Computed values

SCAN+rVV10 gives 1T-HfSe2 in P-3m1, no. 164 (pressurized to 1.5 GPa) a volume per atom of 24.0 A^3/atom. HSE06 gives KNaCdS2 in P2/c, no. 13 (fixed KAgCdS2 cell) a calculated band gap of 2.43 eV. LDA predicts that ordered MgZn0.25Cd0.75Al in P-43m, no. 215 has a density of states N(E) averaged over approximately E_F ± 0.4 eV of 0.365 states/eV per atom. HSE06 predicts that Ba2CuAu in R3m, no. 160 has a lowest optical phonon frequency at Γ (imaginary shown as negative) of 47.72 cm^-1. GGA-PBEsol gives ordered Sr2As0.5P0.5 in Cmcm, no. 63 (remark: without LO-TO splitting) a highest-frequency Γ mode without LO–TO splitting of 218 cm^-1. PET-OMat-S (machine-learned potential) predicts that Nb2Mo3Al in R-3m has a C44 of 75.52 GPa, a Poisson's ratio (Voigt–Reuss–Hill average) of 0.310, an aggregate compressional wave velocity V_P of 6.115 km/s, a shear sound speed (polycrystalline) of 3.211 km/s and an elastic-constant Debye temperature T_D of 417.0 K. HSE06 predicts that Y6MoO12 in R-3, no. 148 has a calculated band gap of 3.65 eV. PET-OMAD-S (machine-learned potential) predicts that CuGaGe in F-43m, no. 216 has a polycrystalline shear modulus in the Voigt-Reuss-Hill approximation of 21.20 GPa, a VRH Young's modulus of 58.70 GPa, a C11 of 110.5 GPa, a C12 of 72.05 GPa, a C44 of 22.62 GPa and a Poisson's ratio (Voigt–Reuss–Hill average) of 0.385. r²SCAN gives MoRuNi2 in I-4m2, no. 119 an ab-plane electron-phonon resistivity at 300 K of 24.16 μΩ·cm, a 300 K lattice-scattering resistivity along c of 21.35 μΩ·cm, a λ_ep of 0.416 and an electron mean free path (EMFP) at 300 K of 4.952 nm. HSEsol predicts that Ir2ZnAl in Fm-3m, no. 225 has a density of states N(E) averaged over approximately E_F ± 0.2 eV of 0.177 states/eV per atom and a mean carrier speed at the Fermi energy of 13.36 10⁵ m/s. r²SCAN+D3(BJ)-ATM predicts that LaGaOSeS in P21/m has an effective mass of electrons of 0.79 m0. r²SCAN gives YScGe in P4/nmm an electron-phonon resistivity at 300 K of 73.6 μΩ·cm. r²SCAN+D4 gives BaLaAgO4 in I4mm, no. 107 a volume per atom of 15.4 A^3/atom. SevenNet-l3i5 (machine-learned potential) gives ZrRuAuZn in Pmmm a volume per atom of 16.9 A^3/atom. optPBE-vdW predicts that MgMnO3 in R-3, no. 148 (remark: not the ground state) has a maximum local spin moment of 2.757 μ_B. Experimentally, it has an ordered moment of 2.527 μB (for Mn, 3 K, powder neutron diffraction). rVV10 predicts that PtMo2S3Se3 in P3m1, no. 156 has a lowest optical phonon frequency at Γ (imaginary shown as negative) of 24.04 cm^-1. GGA-PBEsol gives Mg4N2Se in Cmcm, no. 63 an effective mass of electrons of 0.14 m0. GGA-PBEsol gives BaLa2ZnO5 in I4/mcm an E_form of -2.88 eV atom⁻¹. HSE06 gives K4Na2AsBi in P-6m2, no. 187 a length of lattice vector a of 5.544 Å, a unit-cell edge length c of 10.89 Å, a density of 2.786 g/cm3 and an average nearest-neighbor distance ⟨d_NN⟩ of 3.342 Å. rev-vdW-DF2 predicts that AgIrS2 in P-3m1, no. 164 has an E_form of -0.28 eV atom⁻¹. r²SCAN gives TiMoPtAl5 in Pmm2, no. 25 an electron-phonon resistivity at 300 K of 64.2 μΩ·cm. GGA-PBEsol gives Hf2N2Se in Immm, no. 71 a harmonic average of the effective mass of holes over crystal directions of 0.279 m0, a polycrystalline shear modulus in the Voigt-Reuss-Hill approximation of 63.26 GPa, a VRH Young's modulus of 164.5 GPa, an energy relative to the P-3m1 phase of 52.22 meV/atom and a Poisson's ratio (Voigt–Reuss–Hill average) of 0.300. WC gives Co2C in Pnnm a lowest optical phonon frequency at Γ (imaginary shown as negative) of 156.0 cm^-1. r²SCAN predicts that V4Ge3Sn in R3m has a calculated band gap of 0.00 eV. r²SCAN gives ordered Mg0.4Cd0.2Zn0.4Se in I-4m2, no. 119 (remark: without LO-TO splitting) a highest-frequency Γ mode without LO–TO splitting of 339 cm^-1. r²SCAN gives Ba3BeN2O in P4/mmm, no. 123 an effective mass of electrons of 0.53 m0. r²SCAN predicts that CdZn3S4 in Amm2 has a density of 4.120 g/cm3, an average nearest-neighbor distance ⟨d_NN⟩ of 2.347 Å, a length of lattice vector a of 3.904 Å, a unit cell dimension b of 9.341 Å, a unit-cell edge length c of 9.656 Å and a ⟨d⟩ from the S site to its 4 NNs of 2.394 Å. HSE06 gives SrWO4 in I41/a, no. 88 (fixed BaWO4 cell) a calculated band gap of 6.10 eV. HISS gives ordered Mg0.25Zn0.75S0.5Se0.25Te0.25 in Pm, no. 6 (remark: doubtful: it includes the strain energy of another functional's geometry) a Zn4S2SeTe–Mg4S2SeTe mixing energy (Pm endmembers as reference) of 39.65 meV/atom. r²SCAN predicts that Zr2TiNb6 in Fmmm, no. 69 has a volume per atom of 19.0 A^3/atom. r²SCAN predicts that RbClF2 in R-3m, no. 166 (remark: without LO-TO splitting) has a highest-frequency Γ mode without LO–TO splitting of 457 cm^-1. HSE06 gives Sc2MnAuC in P4/mmm, no. 123 (pressurized to 4 GPa) (remark: not the ground state; without LO-TO splitting) a highest-frequency Γ mode without LO–TO splitting of 674 cm^-1.